Computed values

Crystal & Symmetry & System & Method & Result & expt. \\
\hline
AgCsSiTe3 & P213, No. 198 & - & r2SCAN+rVV10 & net magnetic moment μ 0.00 Bohr magnetons per atom & - \\
CuSbTeS & P3m1, No. 156 & - & HSE06 & heat of formation -0.17 eV/atom & - \\
CdI2-type iridium ditelluride & - & (0001) surface & r2SCAN+rVV10 & work function φ 5.15 eV & IrTe2 (P-3m1): work function = 5.3 eV (single crystal, (001) face, 298 K, photoemission secondary-electron edge) \\
hexagonal strontium nickelate & - & - & r2SCAN+U & calculated band-gap energy 1.76 eV & - \\
Pb7Mn2Si6O21 & R3c & temperature: 300 & Boltzmann equation in r2SCAN & average frequency-normalised phonon broadening at 300 K at the r2SCAN level 4.2 %; relative coherence contribution to the lattice thermal conductivity at 300 K (r2SCAN) 45 % & - \\
Cu2NaAsSe4 & I-42m, No. 121 & - & r2SCAN & elastic shear modulus 14 GPa; elastic modulus (E) 38 GPa & - \\
HgTl2S4 & I-42m, No. 121 & - & r2SCAN & V/N 26.9 Å^3/atom & - \\
Tm4S3 & R-3m, No. 166 & - & PBEsol & volumetric mass density 8.71 g/cm3; density of states at the Fermi energy 0.34 per eV per atom & - \\
normal spinel magnesium indium sulfide & - & carriers: electrons & HSE06 with spin-orbit coupling where it matters, over all directions & conduction-band effective mass 0.40 m_e & - \\
Pd2MgCa2 & Immm, No. 71 & - & r2SCAN & volumetric mass density 4.65 g/cm3; decomposition energy ΔEd (compound minus competing phases) -13 meV atom⁻¹; cohesive energy (E_coh) 3.47 eV/atom; density of states at the Fermi energy 0.41 per eV per atom & - \\
Mg3Sb4SiB4F34 & R3, No. 146 & - & r2SCAN+rVV10 & V/N 12.7 Å^3/atom & - \\
NiAs-type VTe & P63/mmc & - & r2SCANh & calculated Eg (direct) 1.42 eV; volumetric mass density 6.34 g/cm3; decomposition energy ΔEd (compound minus competing phases) -143 meV atom⁻¹ & - \\
V2Ti3O11 & C2/c, No. 15 & - & r2SCAN+U & V/N 10.4 Å^3/atom & - \\
Bi24V2O41 & P222 & - & r2SCAN & net magnetic moment μ 0.00 Bohr magnetons per atom & - \\
AlMoO2(OH)2 & P21 & - & HSE06, on the structure from r2SCAN+U, of the electrons alone, at long wavelengths & optical anisotropy Δn 0.044; index of refraction (n) 1.984 & - \\
scandium tantalate & P21/c, No. 14 & - & r2SCAN & heat of formation -3.45 eV/atom & - \\